First-principles data

compound	symmetry	case	theory	remark	result	experiment
rock-salt ScSb	-	at 4.5 gigapascals	LDA	-	average DOS within approximately ±0.2 eV of the Fermi level 0.183 states/eV per atom; Fermi velocity averaged over the Fermi surface 7.319 10⁵ m/s	-
HfTaCN	P3m1	-	PBEsol	-	average DOS within approximately ±0.2 eV of the Fermi level 0.198 states/eV per atom; Fermi velocity averaged over the Fermi surface 5.012 10⁵ m/s; ħω_p (directional average) 3.884 eV; free-carrier plasma energy in the ab plane 3.170 eV; Drude plasma frequency for light polarized along c 5.017 eV; direction-averaged ρλ 19.43 10⁻¹⁶ Ω m²	-
β-Sn	I4_1/amd	at 2 gigapascals	LDA	-	average DOS within approximately ±0.2 eV of the Fermi level 0.443 states/eV per atom; Fermi velocity averaged over the Fermi surface 13.38 10⁵ m/s; ħω_p (directional average) 9.415 eV; free-carrier plasma energy in the ab plane 9.681 eV; Drude plasma frequency for light polarized along c 8.858 eV; direction-averaged ρλ 8.094 10⁻¹⁶ Ω m²	-
hcp Ag	-	-	SCC-DFTB (tight binding)	-	average DOS within approximately ±0.2 eV of the Fermi level 0.342 states/eV per atom; Fermi velocity averaged over the Fermi surface 11.47 10⁵ m/s	-
A15 V3Si	Pm-3n	-	PW91	-	average DOS within approximately ±0.2 eV of the Fermi level 1.498 states/eV per atom	-
hcp Cd	P6_3/mmc	-	PBE	doubtful	average DOS within approximately ±0.2 eV of the Fermi level 0.266 states/eV per atom	-
alpha-Ti	P63/mmc	-	RPBE	-	average DOS within approximately ±0.2 eV of the Fermi level 1.115 states/eV per atom; Fermi velocity averaged over the Fermi surface 2.539 10⁵ m/s; ħω_p (directional average) 3.704 eV; free-carrier plasma energy in the ab plane 3.664 eV; Drude plasma frequency for light polarized along c 3.782 eV; direction-averaged ρλ 12.10 10⁻¹⁶ Ω m²	plasma energy = 2.52 eV (Drude fit by eye to infrared optical constants)
Pt2Al3	P-3m1	uniaxially strained by -0.5% along [0001]	PBE	-	average DOS within approximately ±0.2 eV of the Fermi level 0.177 states/eV per atom; ΔE vs. the undeformed cell 0.328 meV/atom; uniaxial stress (tension positive) -1.208 GPa	-
InAuAgSb	P3m1	-	LDA	-	average DOS within approximately ±0.2 eV of the Fermi level 0.338 states/eV per atom; Fermi velocity averaged over the Fermi surface 9.588 10⁵ m/s	-
A15 Cr3Si	-	-	rev-vdW-DF2	-	average DOS within approximately ±0.2 eV of the Fermi level 0.691 states/eV per atom	-
AlB2-type TaB2	P6/mmm	-	PBEsol	-	average DOS within approximately ±0.2 eV of the Fermi level 0.322 states/eV per atom; Fermi velocity averaged over the Fermi surface 8.893 10⁵ m/s; ħω_p (directional average) 9.137 eV; free-carrier plasma energy in the ab plane 9.018 eV; Drude plasma frequency for light polarized along c 9.370 eV; direction-averaged ρλ 5.798 10⁻¹⁶ Ω m²	-
Nb2CS MAX phase	-	-	LDA	-	average DOS within approximately ±0.2 eV of the Fermi level 0.419 states/eV per atom	-
Sc2Al	P6_3/mmc	-	vdW-DF-cx	-	average DOS within approximately ±0.2 eV of the Fermi level 1.245 states/eV per atom	-
β-LiAl	-	at 15 gigapascals	revPBE	doubtful	average DOS within approximately ±0.2 eV of the Fermi level 0.150 states/eV per atom	-
CrB-type CaSi	-	at 8 gigapascals	r²SCAN	-	average DOS within approximately ±0.2 eV of the Fermi level 0.366 states/eV per atom; ħω_p (directional average) 2.871 eV; direction-averaged ρλ 27.66 10⁻¹⁶ Ω m²	-
rock-salt TiC	Fm-3m	biaxially strained by -0.8% in the (001) plane	optB88-vdW	-	average DOS within approximately ±0.2 eV of the Fermi level 0.145 states/eV per atom; ħω_p (directional average) 3.582 eV; free-carrier plasma energy in the ab plane 3.585 eV; Drude plasma frequency for light polarized along c 3.578 eV; direction-averaged ρλ 23.60 10⁻¹⁶ Ω m²; in-plane ρ_0 × λ (⊥ c) 23.77 10⁻¹⁶ Ω m²	-
SrSi2	P6/mmm	same cell size and shape as SrGa2	r2SCAN+D3(BJ)-ATM	-	average DOS within approximately ±0.2 eV of the Fermi level 0.592 states/eV per atom; Fermi velocity averaged over the Fermi surface 6.383 10⁵ m/s	-
TiAg	P4/nmm	-	PW91	-	average DOS within approximately ±0.2 eV of the Fermi level 0.582 states/eV per atom; Fermi velocity averaged over the Fermi surface 3.855 10⁵ m/s	-
C54-TiSi2	-	+1.5% strain along the [010] axis, no transverse cell relaxation	PBE	-	average DOS within approximately ±0.2 eV of the Fermi level 0.378 states/eV per atom; ΔE vs. the undeformed cell 2.783 meV/atom; uniaxial stress (tension positive) 4.345 GPa	-
MoVC2	R-3m	-	PW91	-	average DOS within approximately ±0.2 eV of the Fermi level 0.563 states/eV per atom; Fermi velocity averaged over the Fermi surface 5.086 10⁵ m/s	-
VPd2	Immm	same cell size and shape as TaPd2	optB88-vdW	-	average DOS within approximately ±0.2 eV of the Fermi level 1.030 states/eV per atom; Fermi velocity averaged over the Fermi surface 3.214 10⁵ m/s	-
WC-type NbN	P-6m2	-	PBE	-	average DOS within approximately ±0.2 eV of the Fermi level 0.122 states/eV per atom	-
TaWMo2	Fm-3m	-	PBEsol	-	average DOS within approximately ±0.2 eV of the Fermi level 0.454 states/eV per atom; Fermi velocity averaged over the Fermi surface 7.348 10⁵ m/s; Voigt–Reuss–Hill shear modulus 124.3 GPa; modulus of elasticity (Hill average) 324.2 GPa; C11 486.4 GPa; C12 170.8 GPa	-
WTiGe2Si2	P4mm	-	PBEsol	-	average DOS within approximately ±0.2 eV of the Fermi level 0.335 states/eV per atom; Voigt–Reuss–Hill shear modulus 133.0 GPa; modulus of elasticity (Hill average) 316.2 GPa; C11 274.4 GPa; C12 140.6 GPa; C13 86.92 GPa	-